## AlC<sub>2</sub>MoTi<sub>2</sub> [P6<sub>3</sub>mc, no. 186], under an applied pressure of 5 GPa
RPBE results
average volume per atom: 12 A^3/atom

## Ag<sub>2</sub>Na<sub>3</sub> [P4/mmm, no. 123]
LDA results
average volume per atom: 22 A^3/atom

## BiFeMoP [Pm, no. 6]
PBE results
average volume per atom: 17 A^3/atom

## MnOPdSe [Cm, no. 8]
PET-OMat-S (machine-learned potential) results
average volume per atom: 17 A^3/atom

## AuInTe<sub>2</sub> [P-6m2, no. 187], under an applied pressure of 0.5 GPa
MACE-MPA-0 (machine-learned potential) results
remark: doubtful: it relaxed to a cell whose proportions differ from the given one's by over 8%
average volume per atom: 37 A^3/atom

## CGeSi<sub>2</sub> [P3m1, no. 156], (10-10)-plane biaxial strain: -2%
PET-OMAD-S (machine-learned potential) results
average volume per atom: 15 A^3/atom

## O<sub>6</sub>PbSrTi<sub>2</sub> [Amm2, no. 38], (001)-plane biaxial strain: -3%
SevenNet-l3i5+D3(BJ) (machine-learned potential) results
average volume per atom: 13 A^3/atom

## Ba<sub>3</sub>Hf<sub>2</sub>O<sub>9</sub>Zr [P4/mmm, no. 123]
MACE-MPA-0 (machine-learned potential) results
average volume per atom: 15 A^3/atom

## FeB4 [Pnnm]
revTPSS results
average volume per atom: 7 A^3/atom
expt.: volume 7.28 Å³/atom (diffraction)

## MgO<sub>2</sub>Zn [R3m, no. 160]
PBEsol results
average volume per atom: 12 A^3/atom

## Si<sub>4</sub>TiZr [C2/m, no. 12], (010)-plane biaxial strain: +0.5%
PET-MAD-S 1.6 (machine-learned potential) results
average volume per atom: 16 A^3/atom

## C<sub>2</sub>GeSi<sub>3</sub> [Imm2, no. 44]
MACE-MPA-0 (machine-learned potential) results
average volume per atom: 13 A^3/atom

## O<sub>2</sub>Sn [P6<sub>2</sub>22, no. 180], under an applied pressure of 6 GPa
optB88-vdW results
remark: doubtful: it relaxed to a cell whose proportions differ from the given one's by over 8%
average volume per atom: 19 A^3/atom
expt.: O2Sn (P42/mnm) at ambient pressure: volume 11.92 Å³/atom (diffraction)

## GeRu<sub>2</sub>Si [P2<sub>1</sub>, no. 4]
PET-OMAD-S (machine-learned potential) results
average volume per atom: 13 A^3/atom

## CaO<sub>2</sub>Zn [P-4m2, no. 115], (001)-plane biaxial strain: +0.75%
MACE-MPA-0+D3(BJ) (machine-learned potential) results
average volume per atom: 13 A^3/atom

## NiPt<sub>2</sub>Ru [P4/mmm, no. 123], uniaxial [110] strain of -2.4%
SCAN results
average volume per atom: 13 A^3/atom